First-principles data

Within r²SCAN, GdAl₂₃TiGe₅O₄₈ in P1 is found to have a compression modulus of 190 GPa. Within r2SCAN+rVV10, AlSbO₃ in P6₃22 is found to have a compression modulus of 49 GPa. Ba3Sr2Sc4NbO13 in P2/m was studied in r²SCAN, where its compression modulus equals 122 GPa. Within r²SCAN, HfTaB₄ in Cmcm is found to have a compression modulus of 286 GPa. Sc₃Ti₃N₅ in Pmmm was studied in r²SCAN, where its compression modulus equals 216 GPa. Within r²SCAN, MnO in I-4m2 is found to have a compression modulus of 120 GPa. In the lab, MnO (manganosite, Fm-3m) shows a bulk modulus of 153 GPa (single crystal, 298 K, adiabatic). Zr₂Ru₃In₂ in I4/mmm was studied in r²SCAN, where its compression modulus equals 149 GPa. Th₂C in P-3m1 was studied in r²SCAN, where its compression modulus equals 61 GPa. Within r2SCAN+rVV10, BiHgO₂Cl in P2₁/m is found to have a compression modulus of 49 GPa. Within r²SCAN, V₂W₃O₁₂ in Pbcn is found to have a compression modulus of 46 GPa. Within r2SCAN+rVV10, CdTeI₆ in R-3 is found to have a compression modulus of 23 GPa. Ni₂CuGaAl₂ in P-3m1 was studied in r²SCAN, where its compression modulus equals 164 GPa. Within r²SCAN, CaNi₂Zn₃ in P6/mmm is found to have a compression modulus of 100 GPa. Within r²SCAN, MgB₂C₂ in R-3c is found to have a compression modulus of 162 GPa. Ac₂NiO₄ in I4/mmm was studied in r2SCAN+U, where its compression modulus equals 150 GPa. Within r²SCAN, Rb₃ScTeO₆ in R-3c is found to have a compression modulus of 54 GPa. AgIn₅Se₄S₄ in F-43m was studied in r2SCAN+rVV10, where its compression modulus equals 69 GPa. MgBeAl2Si2N6 in P1 was studied in r²SCAN, where its compression modulus equals 204 GPa. Within r²SCAN, Sc35GeN32 in P4mm is found to have a compression modulus of 180 GPa. Within r²SCAN, MgHfN2 in R-3m is found to have a compression modulus of 197 GPa. Within r²SCAN, Lu2Sc4WN8 in P-4m2 is found to have a compression modulus of 170 GPa. ilmenite TiSnO₃ was studied in r2SCAN+U+rVV10, where its compression modulus equals 44 GPa. Experiment gives it a bulk modulus of 23 GPa (synchrotron powder diffraction in a diamond anvil cell to 19 GPa). Within r²SCAN, PbSi₃₁ in I-43m is found to have a compression modulus of 93 GPa. HfBe₄C₃ in R-3m was studied in r²SCAN, where its compression modulus equals 217 GPa. NdMg₁₂ in I4/mmm was studied in r²SCAN, where its compression modulus equals 41 GPa. Within r2SCAN+rVV10, Tl₁₅Sr₁₆AuBr₃₂Cl₁₆ in P1 is found to have a compression modulus of 23 GPa. ScNiPt₆ in Fm-3m was studied in r²SCAN, where its compression modulus equals 229 GPa. Within r²SCAN, Li3Cu3Zn2Al6SeS13 in P1 is found to have a compression modulus of 68 GPa. Ce₇Y₂Pt₂Pa₂O₂₄ in Immm was studied in r²SCAN, where its compression modulus equals 183 GPa. Within r²SCAN, Zr3PS4 in R-3m is found to have a compression modulus of 35 GPa. Nb2TlC in R-3m was studied in r²SCAN, where its compression modulus equals 153 GPa. Cu₄CdZnGe₂O₈ in P1 was studied in r²SCAN, where its compression modulus equals 87 GPa.